Computed values

[r2SCAN] monoclinic ZnCuS2O8 [C2/m], +2.25% biaxial strain in the (001) plane: atomic volume = 11.4 Å³ per atom
[MACE-MPA-0 (machine-learned potential)] monoclinic K2CAs2 [C2/m]: atomic volume = 31.3 Å³ per atom
[PBEsol] Fe2CoGe [F-43m], +2% biaxial strain in the (110) plane: atomic volume = 11.4 Å³ per atom
[r2SCAN+D3(BJ)] HfSbTe4 [C2/m], C2/m order with 67% unlike pairs: atomic volume = 31.9 Å³ per atom
[SevenNet-l3i5 (machine-learned potential)] orthorhombic Bi2ZnBa2 [Ibam]: atomic volume = 38.9 Å³ per atom [measured: volume 36.96 Å³/atom (200 K, diffraction)]
[MACE-MPA-0 (machine-learned potential)] Sr2IrGe [R3m]: atomic volume = 32.8 Å³ per atom
[PET-OMat-S (machine-learned potential)] Hf5Tl2N3 [R-3m]: atomic volume = 16.1 Å³ per atom
[PET-OMat-S (machine-learned potential)] HfTiN2 [Pmmn]: atomic volume = 10.8 Å³ per atom
[r2SCAN] orthorhombic ScPO4 (scandium(III) phosphate) [Cmcm]: atomic volume = 11.8 Å³ per atom [measured: ScPO4 (I41/amd): volume 10.43 Å³/atom (diffraction)]
[PBEsol] hexagonal Ga3AuSc3Ge2 [P-62m]: atomic volume = 17.7 Å³ per atom
[PET-OMat-S (machine-learned potential)] monoclinic Y3Li2NaS6 [C2/m]: atomic volume = 21.3 Å³ per atom
[AM05] stannite SnHgCu2Se4, +2% biaxial strain in the (001) plane: atomic volume = 25.3 Å³ per atom [measured: unstrained SnHgCu2Se4 (I-42m): volume 24.25 Å³/atom (diffraction)]